DFT results

When LaPd7Cu5 (Imm2) is calculated with r2SCAN, the heat of formation is -0.3 eV atom⁻¹. When Sc5AsSe4 (I4/m, tetragonal) is calculated with r2SCAN, the heat of formation is -1.8 eV atom⁻¹. When SiS2 (P2_1/c, monoclinic) is calculated with optB86b-vdW, the heat of formation is -0.7 eV atom⁻¹. In experiments on SiS2 (Ibam), the formation enthalpy is -250 kJ/mol (298 K, thermochemical tables). When KNdPdO3 (C2/m) is calculated with HSE06, the heat of formation is -2.0 eV atom⁻¹. We ran HSE06 on CdP2 (Pna21) and found that its heat of formation is -0.2 eV atom⁻¹. When TbMn2Ge2 (I4/mmm) is calculated with r2SCAN, the heat of formation is -0.6 eV atom⁻¹. When Hf2Si (I4/mcm, tetragonal) is calculated with r2SCAN, the heat of formation is -0.8 eV atom⁻¹. Measurements on it find a formation enthalpy of -0.65 eV/atom (298 K). When Tb5Ru2O12 (C2/m) is calculated with r2SCAN, the heat of formation is -3.0 eV atom⁻¹. We ran r²SCAN+rVV10 on Sb5S8 (F-43m, cubic) and found that its heat of formation is -0.2 eV atom⁻¹. We ran r2SCAN on ZnBe3Se4 (R3m, rhombohedral) and found that its heat of formation is -0.9 eV atom⁻¹. When MgGa2GeN4 (I-42m) is calculated with r2SCAN, the heat of formation is -0.7 eV atom⁻¹. We ran r2SCAN on Pd7Te (Fm-3m) and found that its heat of formation is -0.1 eV atom⁻¹.